Simulation summary

Measurements on unstrained GeO2 (rutile, P42/mnm) find a transverse speed of sound of 4.85 km/s (polycrystal) and a Debye temperature of 773.3 K (293 K, from elastic constants, Hill average of single-crystal elastic constants, ultrasonic pulse).
Q: What does PBEsol give for rutile GeO₂ (P4₂/mnm) ((001) biaxial strain, ε = +1.5%)?
A: The polycrystalline transverse sound velocity is 4.558 km/s and the Debye temperature from elastic constants is 707.1 K.

Task: estimate the PBEsol on HSE06 bands+SOC result for AlBP₂ (P4̄m2) ((110) biaxial strain, ε = -1.5%).
Answer: direction-averaged μe at 300 K 613.9 cm² V⁻¹ s⁻¹, average in-plane electron mobility at 300 K (strain plane) 589.1 cm² V⁻¹ s⁻¹, μn (300 K, normal to strain plane) 663.4 cm² V⁻¹ s⁻¹, μh (300 K, directional average) 830.0 cm² V⁻¹ s⁻¹, average hole mobility in the strained plane at 300 K 837.4 cm² V⁻¹ s⁻¹ and μh,⊥ (⊥ to strained plane, T = 300 K) 815.3 cm² V⁻¹ s⁻¹

Task: estimate the LDA result for NaCl-type ScAs.
Answer: B0 99 GPa

Task: estimate the PBE+D3(BJ) result for MgHgS2 (P-4m2) (-2% uniaxial strain along [001]).
Answer: average electron effective mass 0.15 m0

Q: What does SCAN give for rock-salt ZrC (Fm-3m)?
A: The N(E) within ~0.2 eV of EF is 0.134 states/eV per atom.

Task: estimate the PBEsol result for Al₃BAs₄ (P4̄3m).
Answer: Voigt–Reuss–Hill shear modulus 48.54 GPa, polycrystalline Young's modulus (Hill) 121.9 GPa, maximum phonon frequency at Γ (simulation cell) 527.8 1/cm, ΔE_mix vs. F4̄3m AlAs and F4̄3m BAs 132.4 meV per atom, isotropic Poisson ratio (VRH) 0.255 and Vickers hardness (empirical model) 7.329 GPa

Q: What does PBEsol give for Hf2ZrTiN4 (P4mm)?
A: The electrical resistivity at 300 K is 20 uOhm cm.

In experiments on MgGeN2 (Pna21), the band gap is 4.28 eV (film, optical transmittance).
Task: estimate the HSE06@PBE result for MgGeN₂ (R3̄m).
Answer: calculated E_gap 3.6 eV

Task: estimate the HSE06 result for CsO3Cl (R3m) (on the lattice of RbO3Cl).
Answer: calculated E_gap 6.7 eV

In experiments on TaC (Fm-3m), the resistivity is 30 μΩ cm (fcc, 293 K).
Q: What does r²SCAN give for rock-salt TaC (Fm-3m)?
A: The electrical resistivity at 300 K is 20 uOhm cm.

Q: What does PET-OMAD-S (machine-learned potential) give for SnZrSe₄ (I4̄) (remark: without LO-TO splitting)?
A: The highest optical phonon frequency at Γ is 267 1/cm.

Task: estimate the PBEsol result for HfPtSi (F4̄3m) (remark: without LO-TO splitting).
Answer: highest optical phonon frequency at Γ 262 1/cm